Computed values

crystal; symmetry; functional; remark; ΔHf [eV atom⁻¹]; lab value
monoclinic HfPbSi2CGe3; Cm; HSE; -; 0.34; -
trigonal KRhS2; P-3m1; r²SCAN; -; -0.94; -
rhombohedral MoCo3Si4; R3; PET-OMat-S (machine-learned potential); -; -0.43; -
Mo2GaC MAX phase; -; HSE; doubtful: it includes the strain energy of another functional's geometry; -0.14; -
trigonal TaNbW2C2; P3m1; LDA; doubtful: it includes the strain energy of another functional's geometry; -0.37; -
orthorhombic ordered InSe0.5S0.5; Pmn21; r²SCAN; -; -0.68; -
tetragonal BaLaIn2; P4/mmm; r²SCAN; -; -0.59; -
tetragonal ZrTaFe2; P4/mmm; r²SCAN; -; -0.03; -
tetragonal HfTa2Nb3C6; P4/mmm; r²SCAN; -; -0.79; -
tetragonal HfZrRu2Sb2; P-4m2; WC; doubtful: it includes the strain energy of another functional's geometry; -0.55; -
ZrW2C; P63/mmc; r²SCAN+SOC; -; 0.06; -
monoclinic MoNbAl6; C2/m; GGA-PBEsol; -; -0.35; -
Pd2In3; P-3m1; MACE-MPA-0 (machine-learned potential); -; -0.48; formation enthalpy -285 kJ/mol (at 300 K, by direct drop calorimetry)
monoclinic ordered Zn0.5Cd0.5O2; P21/c; r²SCAN; -; -0.75; -
orthorhombic Ti4Mo3Pt; Pmmm; MACE-MPA-0 (machine-learned potential); -; -0.36; -
rhombohedral InPbSb2; R-3m; RPA@r²SCAN; -; 0.03; -